Within GGA-PBE, intermetallic Lu₃Zr (I4/mmm, #139) is found to have a volume of 27.0 Å³ per atom.

Ca₂NCl (R-3m, #166) was studied in r²SCAN, where its volume equals 18.9 Å³ per atom.

MoS₂–WS₂ alloy (15% WS₂) doped with P to 10^17.85 cm⁻³ and grown at 650 °C at anion share 0.67 was studied in VASP (PBEsol with hybrid band edges) (remark: an upper limit), where its log10 of the compensating charge per cm³ equals 12.

Within our DFT code (r²SCAN), NV (q = −1) in diamond in the strain state (−1%, −1%, +0.5%) is found to have a radiative lifetime of 18.0 ns and a Stark dipole along z of 2.68 D.

Within r²SCAN, the (001) surface of PrIrGe (P4/nmm) is found to have a work function of 2.35 eV.

Within HSE, the lithium tin fluoride Li₂SnF₆ (P-31m, #162) is found to have a theoretical band gap of 7.85 eV.

The (10-12) surface of La2RhCuAs2 (P-6m2) was studied in PET-MAD, on structures that it relaxed and DFT didn't (remark: on the CuAs side of (10−12), nearest to Cu and Rh), where its barrier to splitting gaseous N2 by a learned potential, which relaxed the structures equals 1.32 eV.

Within r²SCAN, GaN: GaN with 3 Be and 2 H added, and 3 Ga removed, in charge state −1, structure f7a833 is found to have an energy from the start of -1.57 eV.

Within r²SCAN, the (103) face of praseodymium nickel silicide PrNi₂Si₂ (I4/mmm, #139) (remark: on (103), nearest to Pr and Si) is found to have a barrier to splitting gaseous NH3 in r2SCAN of 0.33 eV, a barrier to splitting adsorbed NH3 in r2SCAN of 1.18 eV, a transition-state energy for splitting NH3 in r2SCAN of 0.33 eV and an energy of NH3's fragments side by side in r2SCAN of -0.53 eV.

Within VASP (PBEsol) with Borisov's relation, Cu with 0.15% Y, 60 nm grains and Σ5(100) twist boundaries is found to have an activation energy of the metal in the covered boundary of 1.47 eV, a solute left in the grains of 0.031 at%, a segregation energy of -1.55 eV and a log10 of the lifetime in hours of 6.43.

Within RPBE, the (10-10) face of neodymium ruthenium boride NdRu₃B₂ (P6/mmm, #191) is found to have an adsorption energy of N by RPBE of -1.40 eV.

the nickel germanide NiGe (P6/mmm, #191) (spin-restricted) was studied in r²SCAN, where its volume equals 13.8 Å³ per atom. As measured, NiGe (Pnma) has a volume of 13.40 Å³/atom (diffraction).

Within HSE06+D3, matlockite (PbClF) is found to have a formation energy of -1.91 eV per atom. Experimentally, PbClF (P4/nmm) has a formation enthalpy of -534.7 kJ/mol, or -1.847 eV/atom (298 K).

the aluminum tin selenide Al₂SnSe₄ (C2, #5) was studied in HSE, where its theoretical least direct gap equals 1.99 eV.

Within GGA-PBE, intermetallic LuRu (Pm-3m, #221) is found to have a density of 12.32 g/cm³, an energy above competing phases of -5 meV/atom, a cohesive energy of 5.84 eV/atom and a states at Fermi level of 1.09 per eV per atom.

The (11-1) face of yttrium niobium nitride YNbN₂ (Cm, #8) was studied in GGA-PBE, where its surface energy equals 1.71 J/m².

Within r²SCAN, intermetallic Mo₃Al₈ (C2/m, #12) is found to have a volume of 14.9 Å³ per atom.

Within r²SCAN+rVV10, TlSbF₈ (P2₁, #4) is found to have a volume of 17.0 Å³ per atom.

Within HSE, the sodium indium vanadium oxide Na₃InV₂O₈ (C2/m, #12) is found to have a theoretical band gap of 4.89 eV.

the lithium indium iodide LiInI₂ (I4₁/amd, #141) was studied in r²SCAN+rVV10, where its formation energy equals -0.87 eV per atom.

Within rev-vdW-DF2, the bismuth zinc titanium oxide Bi₂ZnTiO₆ (I4mm, #107) is found to have a volume of 13.5 Å³ per atom.

Within r²SCAN, ScSnSbO₆ (P312, #149) is found to have a volume of 12.0 Å³ per atom.

The (111) surface of Rh3P2 (P-4m2) was studied in r²SCAN, where its surface energy equals 1.44 J/m².

Within self-consistent phonons (a learned potential corrected by r²SCAN, on DFT's structure as the potential relaxed it when warm), the cesium lithium fluoride Cs₄Li₃F₇ (P321, #150) (temperature: 300) is found to have a lowest static frequency in the superlattice at 300 K by SCPH in a potential corrected to r2SCAN of 15 cm⁻¹, a static frequency of the softest mode that doubles the cell at 300 K by SCPH in a potential corrected to r2SCAN of 15 cm⁻¹, a static frequency of the lowest optical mode at Γ at 300 K by SCPH in a potential corrected to r2SCAN of 28 cm⁻¹, a static frequency of the lowest optical mode at Γ, if it's polar, at 300 K by SCPH in a potential corrected to r2SCAN of 28 cm⁻¹, an anharmonicity σ, with zero-point motion, at 300 K by SCPH in a potential corrected to r2SCAN of 0.38 and a vibrational free energy at 300 K by SCPH in a potential corrected to r2SCAN of -18.5 meV per atom.